First-principles data

Q: What does r2SCAN meta-GGA give for orthorhombic CdP2(010) surface (d_slab = 11.0 Å)?
A: The computed lowest direct bandgap is 1.092 eV.
As measured, bulk CdP2 (P43212) has a band gap of 2.02 eV (single crystal, 293 K).

Task: estimate the HSE06@PBE result for SnO2(0001) surface (P3221) (d_slab = 14.6 Å).
Answer: computed lowest direct bandgap 3.263 eV
As measured, bulk SnO2 (rutile, P42/mnm) has a band gap of 3.7 eV (0 K).

Task: estimate the PBE+D3(BJ) result for a 2D slab of ScSbSe2Te (R3m) (2 layers thick).
Answer: computed lowest direct bandgap 0.459 eV

Q: What does HSE06 hybrid DFT give for MgPbO2 (P4/nmm)?
A: The computed lowest direct bandgap is 2.877 eV.

Q: What does HSE06@PBE give for AlGaN2 (P3m1)?
A: The computed lowest direct bandgap is 3.875 eV.

Task: estimate the HSE06 hybrid DFT result for Mg5S4Te(100) surface (I-4m2) (d_slab = 6.2 Å).
Answer: computed lowest direct bandgap 2.689 eV

Task: estimate the PBE+D3(BJ) result for a 2D slab of 2H-SnS2 (2 layers thick).
Answer: computed lowest direct bandgap 1.689 eV
Measurements on bulk SnS2 (CdI2 type (C6), P-3m1) find a smallest direct gap of 2.88 eV (direct transition, optical absorption).

Task: estimate the PBE+U result for TiHfO4(100) surface (C2/m) (d_slab = 18.3 Å).
Answer: computed lowest direct bandgap 2.463 eV

Q: What does HSE03 give for a (0001) surface slab of Sc2O3 (~7 Å thick)?
A: The computed lowest direct bandgap is 6.516 eV.

Q: What does DFT (PBE) give for SnGe(110) surface (F-43m) (6.6 Å layer with hydrogen surface passivation)?
A: The computed lowest direct bandgap is 0.988 eV.

Task: estimate the LDA (VWN) result for a 2D slab of alpha-GeSe (1-layer slab).
Answer: computed lowest direct bandgap 1.080 eV
Measurements on GeSe (Pnma) find a smallest direct gap of 1.52 eV (nanostructure, 4 layers, diffuse reflectance).

Task: estimate the DFT (PBEsol) result for GaSc2N3(10-10) surface (P-3m1) (d_slab = 8.1 Å).
Answer: computed lowest direct bandgap 0.916 eV

Q: What does HSEsol give for the (100) surface of HgSO4 (Pmn21) (16.4 Å film)?
A: The computed lowest direct bandgap is 3.594 eV.

Task: estimate the r2SCAN+D3(BJ) result for a 2D slab of In2TeSe (Pmn21) (2 layers thick).
Answer: computed lowest direct bandgap 1.371 eV

Task: estimate the PBE0@PBE result for SiGe2N4(010) surface (P21/m) (d_slab = 6.0 Å).
Answer: computed lowest direct bandgap 3.445 eV

Task: estimate the LAK result for Li4NF (I41/a).
Answer: computed lowest direct bandgap 2.900 eV

Task: estimate the HSE06@PBE result for HfCaO2F2(11-20) surface (R3m) (d_slab = 3.7 Å).
Answer: computed lowest direct bandgap 5.806 eV

Task: estimate the HSE06 hybrid DFT result for α-quartz SiO2(10-10) surface (P3221) (d_slab = 11.4 Å) (remark: doubtful: the cell's symmetry or starting geometry may have kept it from a lower structure).
Answer: computed lowest direct bandgap 4.268 eV
In experiments on bulk SiO2 (P42/mnm), the optical gap is 8.75 eV (single crystal, 290 K, optical absorption threshold).

Task: estimate the DFT (PBE) result for NbYO4(001) surface (P21) (d_slab = 5.3 Å).
Answer: computed lowest direct bandgap 2.691 eV
In experiments on bulk NbYO4 (monoclinic fergusonite, C2/c), the band gap is 4.55 eV (powder, UV-vis diffuse reflectance).

Q: What does PBE+D3(BJ) give for MgSiSb2(010) surface (Pna21) (d_slab = 9.0 Å)?
A: The computed lowest direct bandgap is 0.939 eV.

Task: estimate the HSE06@PBE result for a 2D slab of GeBrI (P3m1) (1-layer slab).
Answer: computed lowest direct bandgap 3.574 eV

Task: estimate the PBE+D3(BJ) result for In3PAsSb(010) surface (Imm2) (d_slab = 8.9 Å).
Answer: computed lowest direct bandgap 0.629 eV

Task: estimate the DFT-LDA result for TiAg2BaSe4(001) surface (I222) (d_slab = 12.6 Å).
Answer: computed lowest direct bandgap 0.723 eV

Q: What does revPBE give for GaSb(110) surface (d_slab = 6.6 Å)?
A: The computed lowest direct bandgap is 0.586 eV.
In the lab, bulk GaSb (zincblende, F-43m) shows a band gap of 0.75 eV (300 K).

Q: What does HSE06@PBE give for chalcopyrite GaAgSe2(110) surface (I-42d) (d_slab = 4.3 Å)?
A: The computed lowest direct bandgap is 3.308 eV.
Experimentally, bulk GaAgSe2 (I-42d) has a band gap of 1.8 eV (powder, optical band gap).

Q: What does r2SCAN+D3(BJ) give for a sheet of SnGeSe4 (P2/m) (1 layer)?
A: The computed lowest direct bandgap is 0.692 eV.

Task: estimate the DFT (PBEsol) result for zinc-blende SiGe(110) surface (3.9 Å layer with hydrogen surface passivation).
Answer: computed lowest direct bandgap 2.085 eV

Task: estimate the HSE06@PBE result for InP.
Answer: computed lowest direct bandgap 1.075 eV
In experiments on InP (F-43m), the band gap is 1.35 eV (300 K).

Q: What does HSE06 hybrid DFT give for ZnMg2O3(001) surface (Immm) (d_slab = 18.2 Å)?
A: The computed lowest direct bandgap is 2.915 eV.

Task: estimate the DFT (PBEsol) result for Zn6K2O7 (P42/mnm).
Answer: computed lowest direct bandgap 0.796 eV

Q: What does HSE06@PBE give for AlSb(110) surface (d_slab = 4.4 Å)?
A: The computed lowest direct bandgap is 2.193 eV.
In the lab, AlSb (F-43m) shows a smallest direct gap of 2.22 eV (single crystal, 300 K, p-type, electroreflectance).

Task: estimate the HSE06 hybrid DFT result for the (0001) surface of corundum-type In2O3 (R-3c) (7.3 Å film).
Answer: computed lowest direct bandgap 3.081 eV
Measurements on bulk In2O3 (cubic, Ia-3) find a band gap of 2.8 eV.